| crystal | symmetry | system | method | remark | result | observed |
|---|---|---|---|---|---|---|
| Mo5Ir4Ni | P4/mmm | (101) surface, 10.8 Å film | HSE06 | - | E_vac − EF 4.37 eV | - |
| cubic LiK₇O₄ | P4̄3m | - | r2SCAN | - | conduction-band effective mass 0.43 m_e | - |
| Sn2HgBi2 | P-1 | - | PBEsol | without LO-TO splitting | highest Γ-point phonon frequency 111 1/cm | - |
| GaAl3P3As | Pm | neutral As vacancy, 32-atom cell, from the pure elements | PBEsol | - | defect formation energy 3.38 eV | - |
| hexagonal In₇CdSe₈ | P6̄m2 | near pair | rVV10 | - | calculated HOMO-LUMO gap 0.104 eV | - |
| La2Ir | P-3m1 | (10-10) surface, 14.6 Å film | rev-vdW-DF2 | - | electronic density of states near the Fermi level (within about 0.2 eV) 1.013 states/eV per atom | - |
| BaGa | P63/mmc | - | r2SCAN | - | unit cell dimension a 5.712 Å; unit-cell parameter c 5.119 Å | - |
| trigonal RbGeVCl₆ | P312 | neutral interstitial Cl, calculated in a cell of 27 atoms | HSEsol | doubtful | calculated largest energy gap near the Fermi level 1.173 eV | - |
| rhombohedral Al₆PtLa₂Si₄ | R3̄m | (101̄1) facet, 10.8 Å thick | r2SCAN+SOC | - | electronic density of states near the Fermi level (within about 0.2 eV) 0.270 states/eV per atom | - |
| triclinic Sn₃CuSr₃ | P1̄ | - | HSE06 | - | electronic density of states near the Fermi level (within about 0.4 eV) 0.267 states/eV per atom | - |
| monoclinic Pd₄PtTa₂ | C2/m | (1 0 0) facet, 8.9 Å thick | PBEsol | - | calculated Eg 0.00 eV | - |
| Ba8Sb5Te | I-4 | neutral Ba vacancy (site 2 of 2), 28-atom cell | HSEsol | - | electronic density of states near the Fermi level (within about 0.4 eV) 0.684 states/eV per atom | - |
| L21 Co₂MnSi | - | - | PBEsol | - | atomic volume 10.7 Å³ per atom | volume = 11.09 Å³/atom (diffraction) |
| hexagonal WTaC₂ | P6̄m2 | (112̄0) facet, 7.4 Å thick | PET-MAD-S 1.6 (machine-learned potential) | - | surface formation energy 3.39 J/m2 | - |
| orthorhombic Ni₂LaGeN | Cmcm | (1 0 0) facet, 3.7 Å thick | HSE06 | doubtful: it includes the strain energy of another functional's geometry | surface formation energy 1.32 J/m2 | - |
| PtPd3Ni4 | I4/mmm | - | r2SCAN | - | net magnetization 0.62 μB/atom | - |
| monoclinic sulfur trioxide (SO₃) | P2₁/c | substitutional H impurity at the O site (site 1 of 3), substitution level 1/24 | r2SCAN | - | total magnetization of the cell 1 μB; max. atomic spin moment ms 0.190 μB | - |
| monoclinic MoNbS₂Se₂ | C2/m | - | rVV10 | - | enthalpy of formation -0.88 eV per atom | - |
| CaFe2Ni3 | P6/mmm | neutral Fe vacancy, 36-atom cell, from the pure elements | SevenNet-0 (machine-learned potential) | - | defect formation energy 0.33 eV | - |
| ilmenite-type LiNbO3 | R-3 | Fe substituting for Li, 1 in 8 | r2SCAN | - | total magnetization of the cell 3 μB; max. atomic spin moment ms 3.443 μB | - |
| tetragonal Cr₇V | I4/mmm | (1 0 0) facet, 6.0 Å thick | r2SCAN | - | ⟨dNN⟩ 2.399 Å; separation of the film's two opposite outermost atomic planes 4.093 Å; shortest interatomic distance d_min 2.364 Å | - |
| monoclinic Nb₄AsP₃ | Cm | neutral Nb monovacancy (site 1 of 8), calculated in a cell of 32 atoms | r2SCAN | - | mean radial displacement of the defect's first coordination shell (positive outward) -0.021 Å; largest atomic shift in the host crystal 0.116 Å | - |
| hexagonal Al₃Pd₂U | P6/mmm | neutral antisite Pd on the U sublattice, calculated in a cell of 36 atoms | PBEsol+D3(BJ) | not the ground state | electronic density of states near the Fermi level (within about 0.4 eV) 1.175 states/eV per atom; spin polarization around the Fermi energy 57.76 %; total magnetization of the cell 10.54 μB; max. atomic spin moment ms 1.936 μB | - |
| La3Ag2NiSn3 | P-62m | - | r2SCAN | - | electronic density of states near the Fermi level (within about 0.4 eV) 0.621 states/eV per atom | - |
| rhombohedral ZnTaTiC | R3m | (112̄0) facet, 6.1 Å thick | r2SCAN | - | electronic density of states near the Fermi level (within about 0.2 eV) 0.758 states/eV per atom | - |
| Cr3Si-type NiV₃ | - | - | LDA | - | electronic density of states near the Fermi level (within about 0.4 eV) 1.361 states/eV per atom | - |
| hexagonal AlBaBO₃F₂ | P6₃/m | neutral Al monovacancy, calculated in a cell of 48 atoms | r2SCAN | - | total magnetization of the cell 3 μB; max. atomic spin moment ms 0.563 μB | - |
| tetragonal In₂AuBaSi | I4mm | (1 0 0) facet, 6.9 Å thick | HSE06 | - | calculated Eg 0.00 eV | - |
| SnZnO2 | Pm | (010) surface, 5.1 Å film | HSE03 | - | ionization potential 5.34 eV | - |
| monoclinic AlIn₆ScN₈ | C2/m | neutral In monovacancy (site 1 of 3), calculated in a cell of 32 atoms | PBEsol | - | total magnetization of the cell 0.932 μB; max. atomic spin moment ms 0.101 μB | - |
| hexagonal PtLa₂Se | P6₃/mmc | neutral antisite Pt on the Se sublattice, 32-atom supercell, referenced to the pure elements | PBEsol | - | defect formation energy 2.26 eV | - |
| anti-ReO3-type sodium nitride | - | neutral N monovacancy, N-rich limit, 32-atom supercell | PET-OMat-S (machine-learned potential) | - | defect formation energy -0.45 eV | - |